First-principles data

We ran r²SCAN on Ga2CS in I-42d (-2.4% biaxial strain in the (100) plane) and found that its ρ is 4.965 g/cm^3 and its out-of-plane strain normal to (100) is 2.108 %. When monoclinic In₂ZnZrN₄ in Pm is calculated with HSE06, the calculated band-gap energy is 1.71 eV. When Cr2MoRu in R-3m is calculated with LDA, the DOS within ~0.4 eV of EF is 1.589 states/eV per atom. When tetragonal YCo₂Si₂ in I4/mmm is calculated with PBEsol, the E_form is -0.90 eV per atom. When trigonal HfZr₅C₃N₃ in P3m1 is calculated with r²SCAN, the ρ is 7.891 g/cm^3, the nearest-neighbor distance averaged over all atoms is 2.288 Å, the unit cell dimension a is 3.230 Å, the unit cell dimension c is 16.60 Å and the avg. NN distance at the Zr site (6 neighbors) is 2.323 Å. We ran SevenNet-0 (machine-learned potential) on trigonal Cd₂B in P3̄m1 (remark: doubtful: it relaxed to a cell whose proportions differ from the given one's by over 8%; without LO-TO splitting) and found that its ω_max(Γ) is 689 1/cm. We ran LDA on trigonal TiSnS₂Se₂ in P3̄m1 and found that its E_form is -0.81 eV per atom. We ran r2SCAN+D4 on tetragonal KRbCa₂AsSb in P4mm and found that its calculated band-gap energy is 1.93 eV. We ran PBEsol on cubic ScCu₄In in F4̄3m (under uniaxial strain of +1.6% in the [001] direction) and found that its mean atomic volume is 14.2 Å³ per atom. When tetragonal CdAs₂ in I4₁22 (-1.5% (110) biaxial strain) is calculated with r²SCAN (remark: without LO-TO splitting), the ω_max(Γ) is 259 1/cm. When tetragonal YBiO₂I₂ in P4mm is calculated with r2SCAN+rVV10, the E_form is -2.22 eV per atom. When Cd2GeSiN4 in I-4 is calculated with PBEsol, the bulk elastic modulus is 174 GPa. When hexagonal WMo₃Se₈ in P6̄m2 is calculated with HSE06+D3(BJ), the calculated minimum direct band gap is 1.901 eV. We ran HSEsol on Ti2HgI3Br in Cm (remark: doubtful: it includes the strain energy of another functional's geometry) and found that its ΔE_mix vs. C2/m Ti₂HgBr₄ and C2/m Ti₂HgI₄ is 11.04 meV atom⁻¹. When triclinic Sr₂Al₂Si₂P₃N₃ in P1 is calculated with vdW-DF3-opt1 (remark: doubtful: it includes the strain energy of another functional's geometry), the ΔE_mix vs. P21 SrAlSiN₃ and P21 SrAlSiP₃ is 69.67 meV atom⁻¹. When Al3SbTe2 in C2/m is calculated with HSE06, the calculated band-gap energy is 0.00 eV. We ran vdW-DF-cx on Zn2Cu in P4/nmm (-3.6% biaxial strain in the (001) plane) and found that its DOS within ~0.2 eV of EF is 0.220 states/eV per atom. When delafossite AgInO2 in R-3m (-3% uniaxial strain along [11-20], other dimensions held) is calculated with r²SCAN (remark: without LO-TO splitting), the ω_max(Γ) is 633 1/cm. Measurements on unstrained AgInO2 (3-layer polytype, R-3m) find a highest zone-centre phonon of 614 cm⁻¹ (powder, Raman). When cubic SrCaAlNbO₆ in F4̄3m is calculated with AM05, the mean atomic volume is 11.5 Å³ per atom. We ran M06-SX on tetragonal CuAl₃P₂Se₂ in P4̄m2 and found that its calculated minimum direct band gap is 2.126 eV. When Ba2AgCu in R3m (-3% biaxial strain in the (11-20) plane) is calculated with r²SCAN, the unit cell dimension a is 4.558 Å, the unit cell dimension c is 24.37 Å, the ρ is 4.945 g/cm^3, the nearest-neighbor distance averaged over all atoms is 2.967 Å, the minimum first-shell coordination distance d_min of Ba is 3.300 Å and the longest Ba–neighbour distance in the first coordination sphere is 3.440 Å. We ran PET-OMat-S (machine-learned potential) on tetragonal ZrNbSi₂Sb₂ in P4mm (remark: without LO-TO splitting) and found that its ω_max(Γ) is 313 1/cm. When rhombohedral CdZn₄S₃Te₂ in R3m is calculated with PBEsol, the direction-averaged hole mass mh (harmonic mean) is 0.220 mₑ, the shear modulus (VRH average) is 24.52 GPa, the Young's modulus (Voigt–Reuss–Hill average) is 64.76 GPa, the C11 is 94.12 GPa and the C12 is 44.37 GPa. When spinel Mg₂GeO₄ (under uniaxial strain of -1.5% in the [001] direction) is calculated with PET-OMAD-S (machine-learned potential), the mean atomic volume is 10.0 Å³ per atom. In the lab, unstrained Mg2GeO4 (Fd-3m) shows a volume of 10.01 Å³/atom (diffraction). We ran HSE03 on orthorhombic Cr₄Pd in Fmmm and found that its calculated band-gap energy is 0.00 eV. We ran r²SCAN on hexagonal NaAgLiSb in P6₃mc (+1% biaxial strain parallel to (0001), zero out-of-plane strain) and found that its energy relative to the unstrained structure is 1.236 meV atom⁻¹ and its average in-plane normal stress (+ tensile, − compressive) is 0.878 GPa. We ran HSE06 on rhombohedral Nb₂Ru₃Co in R3̄m and found that its mean atomic volume is 14.4 Å³ per atom. We ran PBEsol on Sc2CuAl3 in P-6m2 and found that its DOS within ~0.2 eV of EF is 0.585 states/eV per atom, its shear modulus (VRH average) is 64.49 GPa, its Young's modulus (Voigt–Reuss–Hill average) is 156.8 GPa, its free-carrier plasma energy averaged over all directions is 4.119 eV, its unscreened plasma energy in the basal plane is 3.862 eV and its direction-averaged ρλ is 13.29 10⁻¹⁶ Ω m². When NbPt in P4/mmm is calculated with LDA (VWN), the DOS within ~0.4 eV of EF is 0.642 states/eV per atom. When trigonal BaSr₂Bi₂ in P3̄m1 is calculated with HSE06 (remark: doubtful: two programs disagree under PBEsol), the nearest-neighbor distance averaged over all atoms is 3.424 Å, the unit cell dimension a is 5.530 Å and the unit cell dimension c is 8.430 Å. We ran HSE06+BSE on Cs2LiInF6 in P-3m1 and found that its lowest direct exciton binding energy is 2.307 eV, its lowest bright exciton energy is 5.830 eV and its refractive index n at 589 nm with electron-hole interaction is 1.546. We ran r²SCAN on monoclinic RuPSe in P2₁/c and found that its bulk elastic modulus is 165 GPa.